First-principles data

Crystal  Space group  Functional  Atomic volume [Å^3/atom]  expt.
Cu2Y  Imma  r²SCAN  17.6  volume 18.07 Å³/atom (diffraction)
Be2TeSe  R3m  vdW-DF-cx  19.8  -
Ag2SeO4  Fddd  r²SCAN  14.8  volume 14.60 Å³/atom (diffraction)
Pt2IrCa6  P-62m  r²SCAN  25.2  -
Cu2KS2  I4/mmm  GGA-PBE  19.7  -
Zn4Au4CuMg  R-3m  r²SCAN  15.4  -
B2 MgLi  -  r2SCAN+rVV10  20.1  -
Ga22Pt4Ir7Li11  I4/mmm  r²SCAN  13.9  -